With r2SCAN, Reuss's bound at 300 K, we obtain for Mg4CdS5 [R-3m] a Reuss bulk modulus at 300 K by r2SCAN of 75.4 GPa.
With r2SCAN+rVV10, we obtain for AuNa2Sb [Cmcm, No. 63] an energy of formation of -0.51 eV per atom.
Calculations on MoZr4 [I4/m, No. 87] with r²SCAN yield a volume of 21.5 Å³ per atom.
Calculations on Cd2P2Se6 [R-3, No. 148] with PBEsol, with the gap widened to HSE06's yield an electronic permittivity with the gap widened to HSE06's of 7.6 and a static permittivity with the gap widened to HSE06's of 14.1.
Calculations on BaS8 [C2, No. 5] with HSE06 yield a calculated least direct gap of 2.74 eV and a calculated band gap with spin-orbit coupling of 2.43 eV.
With r2SCAN+rVV10, we obtain for the (101) facet of Hg2TlCl5 [P21/m, No. 11] a surface energy of 0.26 J/m².
Calculations on MgZn2P2 [P-3m1] with r²SCAN yield a bulk modulus of 80 GPa.
With r2SCAN+rVV10, we obtain for PdBa2Rb6 [P-3m1, No. 164] an energy of formation of -0.12 eV per atom.
With HSE06, we obtain for AlHg2CuTe4 [I-42m, No. 121] a net moment of 0.00 μB per atom.
With r²SCAN, we obtain for Sc8O7N [R-3m, No. 166] an energy of formation of -3.03 eV per atom.
Calculations on ScY3O6 [R-3, No. 148] with HSE06 yield a calculated least direct gap of 6.22 eV.
With PBEsol, we obtain for HfTiPt4Zn2 [P4/mmm] an energy of formation of -0.87 eV per atom.
Calculations on KN3H [P1] with HSE06 yield an energy above competing phases of 37 meV/atom.
With r²SCAN, we obtain for CuTa2O6 [Pbcn] an energy of formation of -2.53 eV per atom.
With r²SCAN, we obtain for TiTaN2 [P63/mmc] a shear modulus of 190 GPa and a Young's modulus of 474 GPa.
Calculations on the (001) facet of OsRuReB6 [Pmn21, No. 31] with r²SCAN yield a surface energy of 2.81 J/m².
Calculations on W5Nb3Ti2Si8N22 [P-6m2, No. 187] with r²SCAN yield a width of the hyperbolic range of photon energy of 0.00 eV, a chroma C* of 8, a lightness L* of 58, a redness a* of 6, a yellowness b* of 5 and a least plasma energy over polarisations of 0.01 eV.
Calculations on PtTiSi [F-43m, No. 216] (temperature: 900, bands: hse06, carriers: holes, doping: 19) with phonons at Γ and the response to a field (r2SCAN) yield a static permittivity, as AMSET was given it of 21.5 and a polar phonon's effective energy of 37 meV.
Calculations on SnCs2Br3F3 [P213, No. 198] with r²SCAN yield a net moment of 0.00 μB per atom.
With HSE06, we obtain for Sc2O2Te [P21/m] a calculated band gap of 1.81 eV.
Calculations on Na5As3 [P4/mmm, No. 123] with r²SCAN yield a contrast of the reflectance between polarisations at 555 nm of 49 points.
With r²SCAN, we obtain for zinc-blende GeSi [F-43m, No. 216] a share of the positive part of the expansion at 300 K that modes with a negative Grüneisen parameter cancel, by r2SCAN of 11 %, a mean linear thermal expansion at 300 K in the full quasi-harmonic approximation by r2SCAN of 4.6 10⁻⁶/K and a thermal pressure coefficient with every mode excited by r2SCAN of 1.32 MPa/K.
Calculations on ScAsS [Pnma, No. 62] with r²SCAN yield a shear modulus of 40 GPa and a Young's modulus of 97 GPa.
With r2SCAN+rVV10, we obtain for SnS [Ama2, No. 40] a shear modulus of 19 GPa and a Young's modulus of 46 GPa. Measurements on SnS (Pnma) find a shear modulus of 23.1 GPa (at room temperature, from the speeds of sound, on a sintered polycrystal) and a Young's modulus of 39.6 GPa (ultrasonic pulse echo).